Computed values

| Compound | Space group | System | expt. | Theory | Remark | Result |
|---|---|---|---|---|---|---|
| orthorhombic RbSbF6 | Cmcm | - | - | DFT-PBE | - | volume 30.6 Å³/atom |
| tetragonal Fe2Ga5 | P4/mbm | - | - | DFT (r2SCAN) | - | formation energy -0.04 eV/atom |
| trigonal Zn7Mn2O9 | P31m | - | - | r²SCAN+U | - | volume 12.1 Å³/atom |
| Li5AlO4 | Pmmn | - | volume = 9.36 Å³/atom (diffraction) | DFT-PBE | - | volume 9.5 Å³/atom |
| CsAcTe2 | R-3m | - | - | DFT-PBE | - | volume 46.9 Å³/atom |
| orthorhombic LuScS3 | Fddd | spin polarization neglected | - | DFT (r2SCAN) | - | density 4.65 g/cm³; cohesive energy 5.69 eV/atom |
| cubic LiMn3C | Pm-3m | - | - | DFT (r2SCAN) | - | shear modulus 64 GPa; Young's modulus 154 GPa |
| MgHg2 | I4/mmm | - | volume = 21.60 Å³/atom (diffraction) | DFT (r2SCAN) | - | volume 21.7 Å³/atom |
| CsRb3F3 | Pm-3m | - | - | DFT (r2SCAN) | - | bulk modulus 19 GPa |
| orthorhombic VMoP2 | Imm2 | - | - | DFT (r2SCAN) | - | formation energy -0.79 eV/atom |
| KNiO3 | P63/mmc | - | - | r²SCAN+U | the magnetic order is undecided | largest atomic moment 0.29 μB; magnetisation 0.17 T; size of the spin polarisation at Fermi level 100 %; lead of parallel spins over the best other order 0.0 meV per magnetic atom |
| trigonal Tl2SeO3 | P-3m1 | - | - | r²SCAN+rVV10 | - | density 7.32 g/cm³; cohesive energy 3.55 eV/atom |
| cubic SmTl3 | Pm-3m | - | - | DFT (r2SCAN) | 4f moments left out | magnetic moment 0.00 μB/atom |
| monoclinic NaLiGeS3 | Cc | - | - | r²SCAN+rVV10 | - | calculated band gap 3.10 eV |
| Co2TaGa | Fm-3m | - | - | DFT (r2SCAN) | - | formation energy -0.37 eV/atom |
| Cs2CeCuF6 | Fm-3m | - | - | r²SCAN+U | - | formation energy -3.13 eV/atom |
| tetragonal ordered PtSe0.5S0.5 | P-4m2 | - | - | r²SCAN+rVV10 | - | shear modulus 27.9 GPa; Young's modulus 78.3 GPa |
| monoclinic Hf2O3Cl2 | C2/m | - | - | hybrid DFT (HSE06) | - | calculated band gap 6.52 eV |
| Tl2SiSe3 | P-1 | - | - | HSEsol | - | formation energy -0.52 eV/atom |
| MgFe3O2(PO4)2 | P21/c | - | - | r²SCAN+U | - | largest atomic moment 3.90 μB; magnetisation 0.00 T; lead of parallel spins over the best other order -89 meV per magnetic atom |
| rhombohedral ScAl3CO4 | R3m | - | - | DFT (r2SCAN) | - | formation energy -2.55 eV/atom |
| rhombohedral LaI2 | R-3m | - | LaI2 (I4/mmm): band gap = 0 eV (metallic, no gap) | r²SCAN+rVV10 | - | calculated band gap 0.00 eV |
| hexagonal BaRh6B4 | P6/mmm | - | - | DFT (r2SCAN) | - | magnetic moment 0.00 μB/atom |
| hexagonal CaThF6 | P-6 | - | - | PBE0 | - | volume 15.1 Å³/atom |